[CHGNet 0.3.0 (machine-learned potential)] chalcopyrite GaAgS₂: atomic volume = 22.0 A^3/atom [lab value: volume = 21.30 Å³/atom (diffraction)]
[r2SCAN+rVV10] dolomite MgCaC₂O₆: atomic volume = 10.5 A^3/atom [lab value: volume = 10.67 Å³/atom (297 K, diffraction)]
[PET-OMAD-S (machine-learned potential)] Cu₁₂As₄S₁₃ tennantite, biaxial ε_∥ = +1%, (001) plane: atomic volume = 17.6 A^3/atom [lab value: unstrained Cu12As4S13 (I-43m): volume = 18.24 Å³/atom (diffraction)]
[r2SCAN meta-GGA] Nb₂VTaO₁₀ in Cm: atomic volume = 13.3 A^3/atom
[DFT (PBE)] Mn₅Pr₈C₁₂ in C2/m: atomic volume = 16.6 A^3/atom
[DFT (PBE)] AlInO₃ in P6₃/mmc: atomic volume = 11.4 A^3/atom
[DFT-LDA] rock-salt NbN: atomic volume = 10.3 A^3/atom [lab value: volume = 10.57 Å³/atom (diffraction)]
[DFT (PBEsol)] SiO₂ in I4₁/amd: atomic volume = 8.7 A^3/atom [lab value: SiO2 (P3221): volume = 12.58 Å³/atom (298 K, diffraction)]
[DFT-LDA] Sc₂Sb₂SeTe₅ in Cm: atomic volume = 26.8 A^3/atom
[PET-OMat-S (machine-learned potential)] AlScYN₃ in Imm2: atomic volume = 11.8 A^3/atom
[PBE+D3(BJ)] TiMoS4 in P-6m2, at 4 GPa: atomic volume = 16.6 A^3/atom
[DFT (PBE)] BiCoZr in F4̄3m, biaxial ε_∥ = +4.5%, (110) plane: atomic volume = 21.1 A^3/atom
[DFT (PBEsol)] TaFePb₂O₆ in P4/mmm (remark: not the ground state): atomic volume = 12.6 A^3/atom
[PBE+D3(BJ)] Sb₂S₃ in R3̄m: atomic volume = 23.6 A^3/atom [lab value: Sb2S3 (Pnma): volume = 24.38 Å³/atom (293 K, diffraction)]
[DFT (PBEsol)] Al₂InN₃ in Cc: atomic volume = 11.9 A^3/atom
[DFT-LDA] TaAlCa₂O₆ in I4/m, at 16 GPa: atomic volume = 10.0 A^3/atom
[PET-OMAD-S (machine-learned potential)] ordered Sn₀.₅Ge₀.₂₅Si₀.₂₅ in R3m, -1% [0001] uniaxial strain: atomic volume = 27.5 A^3/atom
[Stillinger-Weber (force field)] CdHgZnSe3 in Cm: atomic volume = 26.1 A^3/atom
[PET-MAD-S 1.6 (machine-learned potential)] zinc-blende Si₀.₅Ge₀.₅, biaxial ε_∥ = +1.6%, (110) plane: atomic volume = 21.9 A^3/atom
[DFT (PBE)] Mg₇SiN₆ in Ibam, biaxial ε_∥ = -1.6%, (001) plane: atomic volume = 11.4 A^3/atom
[MACE-MPA-0 (machine-learned potential)] rhombohedral TaAgO₃ in R3c: atomic volume = 12.5 A^3/atom [lab value: volume = 12.10 Å³/atom (diffraction)]
[PBE+U] VNO₅ in P4/n: atomic volume = 13.2 A^3/atom
[MACE-MPA-0 (machine-learned potential)] GaIn₃SbAs₃ in R3m: atomic volume = 29.7 A^3/atom
[r2SCAN meta-GGA] Ti3WSi8 in Amm2: atomic volume = 14.1 A^3/atom